Computed values

Ba2 La1 Nb1 O6 (R3̄) by HSE06 -> calculated smallest valence-to-conduction band gap at the same k-point 4.755 eV
Cu2 Ga2 S1 Te3 (C2), +1% biaxial strain in the (001) plane by HSE06 -> calculated smallest valence-to-conduction band gap at the same k-point 1.367 eV, total energy per atom referenced to zero strain 1.519 meV/atom, mean in-plane normal stress in the tension-positive convention 0.944 GPa
Cd2 Hg1 Te4 Zn1 (P3m1) by HISS -> calculated smallest valence-to-conduction band gap at the same k-point 1.338 eV, hole conductivity effective mass (directional harmonic mean) 0.226 m₀, arithmetic mean of the Voigt and Reuss shear moduli 17.79 GPa, VRH-averaged elastic modulus E 47.12 GPa, elastic constant C11 68.38 GPa, elastic constant C12 34.46 GPa
InGaAl2Sb4 (Cm) by HSE06 -> calculated smallest valence-to-conduction band gap at the same k-point 1.037 eV, hole conductivity effective mass (directional harmonic mean) 0.162 m₀, arithmetic mean of the Voigt and Reuss shear moduli 30.60 GPa, VRH-averaged elastic modulus E 76.78 GPa, Poisson's ratio (Voigt–Reuss–Hill average) 0.254, Vickers hardness (empirical model) 4.621 GPa
hexagonal GaTe, +5.4% shear strain between [11-20] and [1-100] by HSE06+D3(BJ) -> calculated smallest valence-to-conduction band gap at the same k-point 1.453 eV, total energy per atom referenced to zero strain 8.627 meV/atom, shear stress 1.818 GPa; vs experimental value: GaTe (P63/mmc): smallest direct gap = 1.45 eV (film, optical transmission)
Ag2 Mg2 P4 Sr3 (P3̄m1), +1% biaxial strain in the (10-10) plane by HSE06 -> calculated smallest valence-to-conduction band gap at the same k-point 1.184 eV, total energy per atom referenced to zero strain 1.697 meV/atom, mean in-plane normal stress in the tension-positive convention 1.145 GPa
Ag2 Ba1 Ca1 F2 Te2 (P4mm) by MN15-L -> calculated smallest valence-to-conduction band gap at the same k-point 1.560 eV
Cd1 H6 Ir1 Na1 (F4̄3m) by RS-DDH -> calculated smallest valence-to-conduction band gap at the same k-point 5.637 eV
O5 V2 (Fdd2) by r²SCAN -> calculated smallest valence-to-conduction band gap at the same k-point 3.208 eV; vs experimental value: O5 V2 (Pmmn): smallest direct gap = 2.3 eV (powder, diffuse reflectance)
Ag2 Cd1 Ge1 Se2 Te2 (C2) by evGW0@r2SCAN -> calculated smallest valence-to-conduction band gap at the same k-point 0.580 eV
Ba2LaVO6 (Fm-3m) by PBEsol -> calculated smallest valence-to-conduction band gap at the same k-point 1.597 eV
Br2 Cl1 K3 (P3̄m1), at 1 GPa by r2SCAN+D4 -> calculated smallest valence-to-conduction band gap at the same k-point 5.341 eV
Ba1 H4 Pt1 (Immm) by LDA -> calculated smallest valence-to-conduction band gap at the same k-point 2.050 eV
Al2 Ru1 Ti1 (F4̄3m) by GW (G0W0@r2SCAN) -> calculated smallest valence-to-conduction band gap at the same k-point 0.593 eV
B3 N2 P1 (Imm2), +1.2% biaxial strain in the (100) plane by PBEsol -> calculated smallest valence-to-conduction band gap at the same k-point 0.372 eV
In1 O3 Sc1 (R3c) by evGW0@PBEsol -> calculated smallest valence-to-conduction band gap at the same k-point 4.400 eV
Al2 Br1 Cl1 S2 (Cm), +2.4% biaxial strain in the (010) plane by HSE06+D3 -> calculated smallest valence-to-conduction band gap at the same k-point 4.461 eV, total energy per atom referenced to zero strain 1.251 meV/atom, mean in-plane normal stress in the tension-positive convention 0.342 GPa
Al1 As3 In4 Sb2 (Imm2) by HSE06 -> calculated smallest valence-to-conduction band gap at the same k-point 0.426 eV, hole conductivity effective mass (directional harmonic mean) 0.080 m₀
Ge1 Mg2 N4 Zr1 (Pmn2₁) by HSE12s -> calculated smallest valence-to-conduction band gap at the same k-point 4.356 eV
Cs2KZrOH5 (I4mm), +0.5% uniaxial strain along [100] by LDA -> calculated smallest valence-to-conduction band gap at the same k-point 2.121 eV
ordered Sn₀.₁₂₅Si₀.₈₇₅ (Pmm2), on the lattice of GeSi7 by GW (G0W0@HSE06) -> calculated smallest valence-to-conduction band gap at the same k-point 0.964 eV
orthorhombic LaGaO₃, +1.5% shear strain between [001] and [010] by DD-RSH-CAM -> calculated smallest valence-to-conduction band gap at the same k-point 6.848 eV; vs experimental value: unstrained LaGaO3 (Pnma): band gap = 4.4 eV
I4 In1 K2 Na1 (P2/m), +0.75% uniaxial strain along [010] by r²SCAN -> calculated smallest valence-to-conduction band gap at the same k-point 3.233 eV
B2 CsBr by HSE06 -> calculated smallest valence-to-conduction band gap at the same k-point 5.448 eV; vs experimental value: band gap = 7.3 eV
ordered GaAs₀.₈Sb₀.₂ (I4̄m2) by PBEsol (remark: doubtful: the gap is so narrow that the bands may be crossed or inverted) -> calculated smallest valence-to-conduction band gap at the same k-point 0.109 eV
ordered In₀.₄Al₀.₆As (I4̄m2) by r²SCAN -> calculated smallest valence-to-conduction band gap at the same k-point 1.407 eV
As2 Ga4 P1 Sb1 (P4̄2m) by r2SCAN0 -> calculated smallest valence-to-conduction band gap at the same k-point 1.738 eV
Ba2 S4 Sr1 Zn1 (P2/m) by DD-r2SCANH -> calculated smallest valence-to-conduction band gap at the same k-point 3.188 eV
H1 K1 Rb2 Te1 (P4/mmm) by DD-PBE0 -> calculated smallest valence-to-conduction band gap at the same k-point 4.338 eV
In1 Se4 Ta1 (P2/c) by HSE06 (remark: doubtful) -> calculated smallest valence-to-conduction band gap at the same k-point 0.427 eV
Ge1 H3 Rb1 (R3m), on the lattice of CsGeH3 by HSE06 -> calculated smallest valence-to-conduction band gap at the same k-point 2.764 eV
MgCdZnSe3 (P63mc) by HSE06 -> calculated smallest valence-to-conduction band gap at the same k-point 2.110 eV